First-principles data

AuCuSn8 (C222), +3% shear strain between [100] and [001] by r²SCAN -> mean NN distance 2.793 Å, minimum distance from Sn to its nearest neighbors 2.763 Å, d_max from Sn to its first coordination shell 3.167 Å
fluorite-type CrO2 (Fm-3m) by GGA-PBE -> cell volume per atom 8.7 Å^3/atom; vs measured: CrO2 (P42/mnm): volume = 9.50 Å³/atom (diffraction)
FeB-type SiTi, +0.8% axial strain in the [010] direction by PET-OMat-S (machine-learned potential) -> cell volume per atom 15.0 Å^3/atom
In (Pm-3m) by revPBE+SOC -> electronic DOS in a window of about ±0.2 eV centered on the Fermi energy 0.559 states/eV per atom, average Fermi velocity 12.88 10⁵ m/s